DFT results

As2Mg3O2Pb2 (I4/mmm, no. 139) by WC → elastic constant C44 40.40 GPa
AgF3Li2 (P-3m1, no. 164) by DFT-PBE → calculated smallest direct gap 2.392 eV
Pt3Hg3In2 (Pm) by PET-OMat-S (machine-learned potential) → formation energy -0.1 eV per atom
LaMnF6 (P42/mcm) by PBE+U → largest spin moment on one atom 3.830 μB
MoRu3Si3Zr2 (Amm2, no. 38), uniaxially strained by +2% along [100], zero transverse strain by DFT-PBEsol → density of states within about 0.2 eV of the Fermi level 0.590 states/eV per atom, energy relative to the unstrained cell 4.936 meV/atom, uniaxial stress, positive in tension 5.290 GPa
Li5TaO5 (C2/m) by GW (G0W0@PBE) → calculated band gap 5.8 eV
CuPt-ordered GaAlAs2 (R3m), +3.6% uniaxial strain along [0001], other dimensions held by TPSS → calculated smallest direct gap 0.748 eV
HgZnTe2 (P3m1) by DFT-PBEsol → formation energy -0.2 eV per atom
Ge2NbTi (Cmmm, no. 65), (001) biaxial strain, ε = -0.5% by DFT-PBE → volume 17 Å³ per atom
GeNbS8SiY (I-4m2, no. 119), (001) biaxial strain, ε = -1% by MACE-MPA-0 (machine-learned potential) → volume 22 Å³ per atom
Ge6SeTe5 (Cm, no. 8), (001) biaxial strain, ε = -1% by DFT-PBEsol → calculated smallest direct gap 0.427 eV
AlPbO2 (P63/mmc) by MACE-MPA-0 (machine-learned potential) → shear modulus (Hill average) 32.12 GPa, Young's modulus (Hill average) 81.18 GPa, elastic constant C11 76.66 GPa, elastic constant C12 26.73 GPa, elastic constant C13 44.42 GPa, elastic constant C33 183.4 GPa
MnNiP (P-62m, no. 189), (10-10) biaxial strain, ε = +2.4% by PET-OMat-S (machine-learned potential) → volume 12 Å³ per atom
hafnium(IV) sulfide, atomically thin sheet by DFT (r2SCAN) (remark: without LO-TO splitting) → highest zone-center phonon frequency 326 cm⁻¹
Ge2Si2TiV (F222, no. 22) by DFT (r2SCAN) (remark: doubtful: it includes the strain energy of another functional's geometry) → formation energy -0.3 eV per atom
ordered Ga0.2Al0.8N (R3m, no. 160) by PET-OMat-S (machine-learned potential) → lowest optical phonon at the zone centre (negative if imaginary) 111.9 cm⁻¹
CsGeFI2 (Pm) by PET-MAD-S 1.6 (machine-learned potential) → shear modulus (Hill average) 2.89 GPa, Young's modulus (Hill average) 7.66 GPa
Cd3MgO6Zn2 (P31m, no. 157), +0.5% [11-20] uniaxial strain by DFT (r2SCAN) → energy relative to the unstrained cell 0.091 meV/atom, uniaxial stress, positive in tension 0.397 GPa
O4TiV (Pmn2_1, no. 31) by DFT-PBE → net magnetic moment 0.2 μB per atom
sphalerite (zinc monosulfide) by DFT-PBEsol → density 4.205 g/cm³, mean distance to the nearest neighbour 2.321 Å, lattice constant a 5.359 Å, shortest distance from Zn to another atom 2.321 Å [lab value: density 4.09 g/cm³ (sphalerite), a = 5.409 Å (sphalerite, 298 K)]
Na3As (Fm-3m) by DFT-PBEsol → lattice constant a 7.091 Å, density 2.680 g/cm³, mean distance to the nearest neighbour 3.071 Å [lab value: Na3As (Na3As type, P63/mmc): density 2.37 g/cm³ (X-ray density)]
FeNi2O4 (Fd-3m, no. 227) by DFT-PBEsol (remark: doubtful: it includes the strain energy of another functional's geometry) → formation energy -0.9 eV per atom
Ir2RuW (Pmm2, no. 25) by DFT-PBEsol → lattice constant a 2.736 Å, lattice constant b 4.349 Å, lattice constant c 4.763 Å, density 19.61 g/cm³, mean distance to the nearest neighbour 2.683 Å, shortest distance from Ir to its first shell of neighbours 2.674 Å
C2HfTa (P4/mmm, no. 123) by DFT (r2SCAN) → volume 12 Å³ per atom
IrO2, sheet, +1% biaxial strain in its plane by vdW-DF → density of states within about 0.2 eV of the Fermi level 0.926 states/eV per atom, energy relative to the unstrained cell 3.720 meV/atom, mean in-plane stress, positive in tension 1.849 N/m
alpha-quartz silicon(IV) oxide (P3_221, no. 154), +3% [1-100] uniaxial strain by rigid-ion Morse (force field) → volume 13 Å³ per atom [lab value: unstrained SiO2 (P3121): volume 12.58 Å³/atom (diffraction)]
ordered WSe1.5S0.5, atomically thin sheet, +2.4% in-plane biaxial strain by HSE06@PBE (remark: doubtful) → ionization potential 5.3 eV
CGe8Si (Imm2, no. 44), +3.38% shear deformation between [100] and [010] by DFT-PBE → energy relative to the unstrained cell 2.898 meV/atom, shear stress 1.305 GPa
ordered W0.75Mo0.25Ge0.25Si1.75 (Pm, no. 6), (010) biaxial strain, ε = -3% by DFT (r2SCAN) → lattice constant a 4.402 Å, lattice constant b 4.611 Å, lattice constant c 7.653 Å, density 9.799 g/cm³, mean distance to the nearest neighbour 2.520 Å, shortest distance from Ge to its first shell of neighbours 2.548 Å
zinc-blende cadmium monosulfide (F-43m, no. 216), under 4 GPa pressure by DFT-PBE (remark: doubtful) → mean electronic relative permittivity 6.123, long-wavelength refractive index (mean over directions) 2.475 [lab value: CdS (hawleyite, F-43m) at ambient pressure: refractive index 2.5 (at 589 nm); CdS (zincblende, F-43m) at ambient pressure: electronic permittivity 5.27]
molybdenum(IV) selenide, atomically thin sheet, uniaxial strain of +2.4% in the sheet plane, transverse to the shortest primitive vector, no Poisson relaxation by GFN1-xTB (tight binding) → calculated band gap 1.1 eV
rock-salt hafnium(III) nitride by PET-MAD-S 1.6 (machine-learned potential) → volume 12 Å³ per atom [lab value: volume 11.53 Å³/atom (diffraction)]